Q: What does r²SCAN+rVV10 give for Fr2Cu2VTe4 (C222)?
A: The states at the Fermi level is 0.27 per eV per atom.

Task: estimate the r²SCAN+rVV10 result for C6H8ClN3O2 (P2_1/c, #14).
Answer: distance to the next valence band 0.00 eV

Task: estimate the HSE06 result for FrCoTiOF5 (Imma, #74).
Answer: calculated least direct gap 3.63 eV and calculated band gap with spin-orbit coupling 3.62 eV

Q: What does r²SCAN give for intermetallic Au3Ga2Bi2 (C2/m, #12)?
A: The nearest neighbours (Au–Ga) is 2.63 Å and the nearest neighbours (Au–Bi) is 2.85 Å.

Task: estimate the r²SCAN+rVV10 result for intermetallic Cs6GaBi3 (P2_1/m, #11).
Answer: field gradient Vzz (Ga) 12.1 ×10²¹ V/m², field gradient's asymmetry (Ga) 0.16, quadrupole coupling size (Ga) 49.9 MHz and highest NQR line (Ga) 25.1 MHz

Task: estimate the r²SCAN+U result for sodium manganese indium fluoride (NaMnInF6) (P4_2nm, #102).
Answer: electrons per atom (filled shells, F 2p) 5.7 and band centre from the valence band top (filled shells, F 2p) -3.93 eV

Task: estimate the r²SCAN result for intermetallic TiAuGa (Immm, #71).
Answer: states at the Fermi level 0.45 per eV per atom

Q: What does r²SCAN give for intermetallic Pd3Ag3Au2 (Immm, #71)?
A: The interband ε2 (3 eV) is 10 and the interband ε2 (5 eV) is 4.5.

Q: What does r²SCAN give for KGa(CO3)2 (R-3)?
A: The r2SCAN gap without the coupling is 4.62 eV.

Q: What does r²SCAN give for intermetallic SrCa4Au2 (P2_1/m, #11)?
A: The nearest neighbours (Ca–Au) is 2.99 Å and the nearest neighbours (Sr–Au) is 3.21 Å.

Task: estimate the r²SCAN result for titanium platinum carbide (Ti3PtC2) (P6_3/mmc, #194).
Answer: interband ε2 (3 eV) 16 and interband ε2 (5 eV) 10

Task: estimate the r²SCAN result for intermetallic V3Cr3Ga2 (Pmm2, #25).
Answer: density 6.90 g/cm³

Task: estimate the r²SCAN result for intermetallic Ni2ZnGa2 (P-3m1, #164).
Answer: nearest neighbours (Ni–Ga) 2.41 Å and nearest neighbours (Ni–Zn) 2.42 Å

Task: estimate the r²SCAN+rVV10 result for Y3AsTe3 (P6_3/m, #176).
Answer: calculated band gap 0.3 eV

Q: What does r²SCAN give for titanium selenide (Ti9Se2) (Pbam, #55)?
A: The elastic constant (C44) is 72.9 GPa, the elastic constant (C55) is 59.2 GPa and the elastic constant (C66) is 61.7 GPa.

Q: What does r²SCAN give for niobium vanadium silicide (Nb2V3Si) (P6_3/mmc, #194)?
A: The plasma frequency is 3.58 eV, the rms Fermi velocity is 3.01 ×10⁵ m/s, the resistivity times mean free path is 12.5 ×10⁻¹⁶ Ω m², the lowest plasma frequency is 3.22 eV, the highest plasma frequency is 4.20 eV and the resistivity times mean free path along best axis is 9.68 ×10⁻¹⁶ Ω m².

Task: estimate the r²SCAN result for barium rhodium tin nitride (Ba2Rh2Sn2N) (C2/m, #12).
Answer: interband ε2 (3 eV) 8.9 and interband ε2 (5 eV) 4.5

Task: estimate the r²SCAN result for gold zirconium sulfide (AuZr4S8) (F-43m, #216).
Answer: unscreened plasma energy of free electrons 2.22 eV, lowest plasmon 0.73 eV, width of clear window above plasmon 0.15 eV, sunlight absorbed by an opaque piece 70 %, daylight through a 10 nm film 38 % and mean interband ε2 from 800 to 2500 nm 1.3

Q: What does r²SCAN give for intermetallic Sr2Mg5Au3 (Cmc2_1, #36)?
A: The plasma frequency is 3.52 eV, the rms Fermi velocity is 4.70 ×10⁵ m/s, the resistivity times mean free path is 20.3 ×10⁻¹⁶ Ω m², the lowest plasma frequency is 2.73 eV, the highest plasma frequency is 4.57 eV and the resistivity times mean free path along best axis is 12.5 ×10⁻¹⁶ Ω m².

Q: What does r²SCAN give for gadolinium gold aluminum germanide (GdAuAl4Ge2) (R-3m, #166)?
A: The shear modulus is 53.5 GPa, the Young's modulus is 134 GPa, the Poisson ratio is 0.25, the density is 6.33 g/cm³, the hydrostatic bulk modulus is 90.4 GPa and the universal anisotropy index is 0.25.

Task: estimate the r²SCAN result for CsCdInF6 (Imma).
Answer: field gradient Vzz (In) 6.54 ×10²¹ V/m², field gradient's asymmetry (In) 0.32, quadrupole coupling size (In) 122 MHz and highest NQR line (In) 20.2 MHz

Q: What does r²SCAN give for WTe3O12 (P-1, #2)?
A: The electrons per atom (filled shells, O 2p) is 5.0 and the band centre from the valence band top (filled shells, O 2p) is -2.34 eV.

Task: estimate the r²SCAN+rVV10 result for CuAlI2Cl2 (C2, #5).
Answer: electrons per atom (filled shells, Cu 3d) 9.9, band centre from the valence band top (filled shells, Cu 3d) -0.65 eV, electrons per atom (filled shells, Al 3p) 1.6, electrons per atom (filled shells, I 5p) 5.3, band centre from the valence band top (filled shells, I 5p) -2.61 eV and electrons per atom (filled shells, Cl 3p) 5.5

Task: estimate the r²SCAN+rVV10 result for Cs2AgAuCl6 (Fm-3m).
Answer: volume 27 Å³ per atom
In experiments on it, the volume is 28.53 Å³/atom (diffraction).